Calculated properties

BaMgSi in P4/nmm | r2SCAN+rVV10 | calculated density: 3.75 g cm⁻³ | energy relative to the most stable decomposition products: -94 meV atom⁻¹ | cohesive energy of the solid: 3.44 eV/atom | density of states at the Fermi level: 0.09 per eV per atom; vs expt.: density = 3.76 g/cm³ (anti-PbFCl type, from cell volume, X-ray)
Ti3As2S6 (0001) in R-3m, another cut of the same face | r2SCAN+rVV10 | work function φ: 5.98 eV
Cs2SeBr6 in Fm-3m, hydrogen in an interstitial position (H_{i}) | the study of a defect (r2SCAN+rVV10, against HSE06's band edges) | defect formation energy at mid-gap under the most favorable growth conditions: 1.01 eV
YCo3 in R-3m | DFT-r2SCAN | maximum atomic magnetic moment μ_max: 1.87 μ_B | net magnetization: 0.80 T | modulus of the electron spin polarization P(E_F): 51 % | magnetic energy difference ΔE = E_other − E_FM (lowest-energy other order): 62 meV per magnetic atom; vs expt.: ordered moment = 0.55 μB (single crystal, for Co, polarised neutron diffraction), saturation moment per atom = 0.38 μB (crystalline, average Co moment)
CuGaS2–40% CuAlS2 solid solution with 10^17.2 cm⁻³ K doping, grown at 850 °C (Cu share 1, anion share 1) | VASP (PBEsol) | decimal logarithm of the compensation charge density in cm⁻³: 17.15 | μ − μ_sat: 0.827 eV
Na2ScO2F in P-3m1 | G0W0@r2SCAN | minimum over k of E_c(k) − E_v(k) in r2SCAN-based G0W0: 7.56 eV | lowest direct bandgap relative to the fundamental bandgap (one-shot GW from r2SCAN): 0.26 eV
CAN-type SiO2 at 338 K and 8 bar | PBE-D3(BJ) | E − E_quartz: 10.4 kJ/mol per T
Ca2CeO4 (101) in Pbam | DFT-r2SCAN | surface energy per unit area: 1.01 J/m^2
TlAgI2 in I4/mcm | DFT-HSE06 | calculated energy gap: 2.02 eV
H3CO–Si–Si–SH dimers at +1% strain | DFT-PBE | strain and crowding energy E_strain+crowding: 0.05 eV per dimer | ionisation energy: 4.27 eV
lithium-doped ZnO with a dopant concentration of 10^19.3 cm⁻³, annealed at 750 °C after growth at 1300 °C, an anion share of 1 and a hydrogen partial pressure of 10^0 bar | VASP (PBEsol with hybrid band edges) (remark: hydrogen from H2 or its compound with the anion, whichever gives it the lower chemical potential) | acceptor level above the valence band maximum: 0.400 eV
Ni3Zn/Co/Ni(111) (ε = +2%, T = 300 °C) | RPBE | minimum exchange energy with the second layer: 0.18 eV | adsorption energy per adsorbed CO: -1.45 eV
ZrOSe in P213 | DFT-r2SCAN | calculated energy gap: 2.36 eV
rutile TiO2 | DFT-r2SCAN | free energy of adsorption ΔG_ads of OH: 2.23 eV | O₂ evolution overvoltage: 1.07 V | reaction free energy of the OH* → O* step: 2.30 eV | absolute deviation of ΔG_O − ΔG_OH from 1.6 eV: 0.70 eV
PbSbO3Cl in R-3 | DFT-r2SCAN | electron band mass: 0.51 m_e
LiNi2P2 (103) in I4/mmm, ISPIN = 1 | DFT-PBE | surface energy per unit area: 0.84 J/m^2